cubic mercuric peroxide (Pa-3), P = 10 GPa by r2SCAN meta-GGA -> cell length a 5.345 angstrom, ρ 10.12 g/cm^3, mean NN distance 1.748 angstrom, minimum first-shell distance around O 1.457 angstrom, maximum first-shell O–neighbour separation r_max 1.457 angstrom, relative volume change -7.622 %
Cs3RbN6I2 (P4) by r2SCAN meta-GGA -> cell length a 6.496 angstrom, unit-cell parameter c 8.427 angstrom, ρ 3.838 g/cm^3, mean NN distance 2.319 angstrom
PdTe2 (P-3m1), +2% uniaxial strain along [11-20] by r2SCAN meta-GGA -> cell length a 4.070 angstrom, unit-cell parameter c 5.216 angstrom, ρ 7.925 g/cm^3, mean NN distance 2.719 angstrom, minimum first-shell distance around Te 2.719 angstrom, maximum first-shell Te–neighbour separation r_max 2.730 angstrom; vs experimental value: unstrained PdTe2 (Cd(OH)2 (C6) type, P-3m1): density = 8.3 g/cm³ (single crystal, X-ray density); unstrained PdTe2 (CdI2 type (C6), P-3m1): a = 4.03, c = 5.12 Å
orthorhombic silver thallium telluride AgTlTe (Pnma) by r2SCAN meta-GGA -> cell length a 8.796 angstrom, lattice parameter b 4.910 angstrom, unit-cell parameter c 7.917 angstrom, ρ 8.545 g/cm^3, mean NN distance 2.998 angstrom, minimum pair distance r_min around Ag sites 2.812 angstrom; vs experimental value: a = 8.754, b = 4.854, c = 7.75 Å (diffraction, on the paper's own axes)
trigonal zinc mercury telluride ZnHgTe₂ (P3m1), (11-20) in-plane biaxial strain of -1.5% by r2SCAN meta-GGA -> cell length a 4.434 angstrom, unit-cell parameter c 14.58 angstrom, ρ 6.873 g/cm^3, mean NN distance 2.698 angstrom, minimum first-shell distance around Hg 2.788 angstrom, maximum first-shell Hg–neighbour separation r_max 2.801 angstrom
tetragonal potassium lithium vanadium oxide KLi₂VO₄ (I-42m) by r2SCAN meta-GGA -> cell length a 5.305 angstrom, unit-cell parameter c 7.069 angstrom, ρ 2.803 g/cm^3, mean NN distance 1.915 angstrom
rhombohedral intermetallic La₃RuBi (R3m) by DFT (PBEsol) -> cell length a 7.616 angstrom, unit-cell parameter c 9.331 angstrom, ρ 7.724 g/cm^3, mean NN distance 2.899 angstrom, avg. distance from Ru to its 6 NNs 2.693 angstrom
hexagonal barium copper arsenide BaCuAs (P6₃/mmc) by DFT (PBEsol) -> cell length a 4.287 angstrom, unit-cell parameter c 9.129 angstrom, ρ 6.304 g/cm^3, mean NN distance 2.772 angstrom; vs experimental value: a = 4.372 Å (X-ray diffraction)
BiFeO3 (Pm) by r2SCAN meta-GGA (remark: not the ground state) -> cell length a 3.829 angstrom, lattice parameter b 3.689 angstrom, unit-cell parameter c 4.858 angstrom, ρ 7.587 g/cm^3, mean NN distance 1.961 angstrom, lattice angle β of the conventional cell 93.79 deg; vs experimental value: BiFeO3 (rhombohedral R3c): density = 8.33 g/cm³ (powder, X-ray density, XRD Rietveld)
trigonal zinc monoselenide (P3m1), (0001) in-plane biaxial strain of +3% by r2SCAN meta-GGA -> cell length a 4.123 angstrom, unit-cell parameter c 25.77 angstrom, ρ 5.054 g/cm^3, mean NN distance 2.461 angstrom, minimum first-shell distance around Se 2.458 angstrom, maximum first-shell Se–neighbour separation r_max 2.501 angstrom; vs experimental value: unstrained ZnSe (F-43m): density = 5.27 g/cm³ (300 K)
tetragonal magnesium gold gallium selenide Mg₂AuGaSe₄ (I-42m) by HSE06 hybrid DFT -> cell length a 5.966 angstrom, unit-cell parameter c 11.44 angstrom, ρ 5.147 g/cm^3, mean NN distance 2.485 angstrom, minimum first-shell distance around Mg 2.571 angstrom, maximum first-shell Mg–neighbour separation r_max 2.571 angstrom
trigonal Al₃As₆B₂Ga (P3m1) by r2SCAN meta-GGA -> cell length a 3.814 angstrom, unit-cell parameter c 18.85 angstrom, ρ 4.349 g/cm^3, mean NN distance 2.271 angstrom
tetragonal PbSe₄Sr₄Te (I4/m) by r2SCAN meta-GGA -> cell length a 10.04 angstrom, unit-cell parameter c 6.332 angstrom, ρ 5.207 g/cm^3, mean NN distance 3.105 angstrom
SrNiSi3 (Fmm2) by r2SCAN meta-GGA -> cell length a 5.890 angstrom, lattice parameter b 5.903 angstrom, unit-cell parameter c 9.788 angstrom, ρ 4.500 g/cm^3, mean NN distance 2.488 angstrom, avg. distance from Si to its 4 NNs 2.469 angstrom
Al3P2As (P3m1), +1.5% uniaxial strain along [1-100] by r2SCAN meta-GGA -> cell length a 3.957 angstrom, unit-cell parameter c 9.570 angstrom, ρ 2.815 g/cm^3, mean NN distance 2.384 angstrom, minimum first-shell distance around Al 2.370 angstrom, maximum first-shell Al–neighbour separation r_max 2.453 angstrom
tetragonal intermetallic Ni₃Cu (P4/mmm) by r2SCAN meta-GGA -> cell length a 2.474 angstrom, unit-cell parameter c 7.000 angstrom, ρ 9.285 g/cm^3, mean NN distance 2.449 angstrom
orthorhombic Br₃ClCs₂Hg (Immm), (100) in-plane biaxial strain of +0.5% by r2SCAN meta-GGA -> cell length a 5.501 angstrom, lattice parameter b 5.642 angstrom, unit-cell parameter c 17.64 angstrom, ρ 4.497 g/cm^3, mean NN distance 3.014 angstrom, minimum first-shell distance around Cl 2.751 angstrom
B19 AuTi martensite, (100) in-plane biaxial strain of -3% by r2SCAN meta-GGA -> cell length a 4.702 angstrom, lattice parameter b 2.873 angstrom, unit-cell parameter c 4.793 angstrom, ρ 12.56 g/cm^3, mean NN distance 2.778 angstrom, minimum first-shell distance around Ti 2.778 angstrom; vs experimental value: AuTi (Pmma): a = 4.6, b = 2.93, c = 4.85 Å (powder, X-ray diffraction, on the paper's own axes)
tetragonal Br₂Cl₄K₂Mn (I4/mmm), (001) in-plane biaxial strain of +1.2% by HSE06 hybrid DFT -> cell length a 7.188 angstrom, unit-cell parameter c 9.995 angstrom, ρ 2.796 g/cm^3, mean NN distance 2.604 angstrom, minimum first-shell distance around K 3.574 angstrom, maximum first-shell K–neighbour separation r_max 3.594 angstrom
triclinic intermetallic W₄Nb (P-1) by r2SCAN meta-GGA -> cell length a 3.187 angstrom, lattice parameter b 5.292 angstrom, unit-cell parameter c 5.297 angstrom, ρ 16.93 g/cm^3, mean NN distance 2.750 angstrom, avg. distance from Nb to its 8 NNs 2.780 angstrom
trigonal sodium thorium bromide Na₂ThBr₆ (P-31m) by r²SCAN+D3(BJ) -> cell length a 7.334 angstrom, unit-cell parameter c 6.371 angstrom, ρ 4.238 g/cm^3, mean NN distance 2.874 angstrom, avg. distance from Br to its 3 NNs 2.919 angstrom
NiV2O6 (C2/m) by DFT (PBEsol) -> cell length a 9.631 angstrom, lattice parameter b 3.226 angstrom, unit-cell parameter c 7.111 angstrom, ρ 3.857 g/cm^3, mean NN distance 1.720 angstrom, lattice angle β of the conventional cell 91.14 deg
cubic O₆Ra₂TeZn (Fm-3m) by r2SCAN meta-GGA -> cell length a 8.279 angstrom, ρ 8.673 g/cm^3, mean NN distance 2.173 angstrom
hexagonal intermetallic BaCu (P6₃/mmc) by r2SCAN meta-GGA -> cell length a 4.461 angstrom, unit-cell parameter c 16.56 angstrom, ρ 4.675 g/cm^3, mean NN distance 2.939 angstrom, avg. distance from Cu to its 3 NNs 2.576 angstrom; vs experimental value: a = 4.499, c = 16.25 Å
orthorhombic BrCaCsI₃Rb (Imm2) by HSE06 hybrid DFT -> cell length a 5.691 angstrom, lattice parameter b 6.140 angstrom, unit-cell parameter c 19.18 angstrom, ρ 3.563 g/cm^3, mean NN distance 3.221 angstrom
tetragonal AsIn₄PSb₂ (P-4m2) by r2SCAN meta-GGA -> cell length a 4.448 angstrom, unit-cell parameter c 12.55 angstrom, ρ 5.406 g/cm^3, mean NN distance 2.686 angstrom
TaMo5 (Cmmm) by DFT (PBEsol) -> cell length a 4.459 angstrom, lattice parameter b 9.471 angstrom, unit-cell parameter c 4.450 angstrom, ρ 11.68 g/cm^3, mean NN distance 2.719 angstrom
MgZn2O3 (P31m) by r2SCAN meta-GGA -> cell length a 5.626 angstrom, unit-cell parameter c 5.169 angstrom, ρ 4.759 g/cm^3, mean NN distance 1.969 angstrom
cubic germanous oxide (P2₁3) by DFT (PBEsol) -> cell length a 4.833 angstrom, ρ 5.216 g/cm^3, mean NN distance 1.972 angstrom
hexagonal mercury phosphide HgP₂ (P6₃/mmc), P = 2 GPa by rVV10 -> cell length a 3.297 angstrom, unit-cell parameter c 14.21 angstrom, ρ 6.518 g/cm^3, mean NN distance 2.614 angstrom, minimum first-shell distance around P 2.272 angstrom, maximum first-shell P–neighbour separation r_max 2.272 angstrom
hexagonal AlCOSc (P6₃mc), +1.6% uniaxial strain parallel to [1-100] by r2SCAN meta-GGA -> cell length a 3.285 angstrom, unit-cell parameter c 10.16 angstrom, ρ 3.530 g/cm^3, mean NN distance 1.951 angstrom, minimum first-shell distance around C 2.040 angstrom, maximum first-shell C–neighbour separation r_max 2.059 angstrom
wurtzite InN (P63mc), +1.5% uniaxial strain along [1-100] by r2SCAN meta-GGA -> cell length a 3.586 angstrom, unit-cell parameter c 5.707 angstrom, ρ 6.802 g/cm^3, mean NN distance 2.167 angstrom, minimum first-shell distance around N 2.167 angstrom, maximum first-shell N–neighbour separation r_max 2.176 angstrom; vs experimental value: unstrained InN (hexagonal, P63mc): a = 3.533, c = 5.693 Å, density = 6.88 g/cm³ (298 K)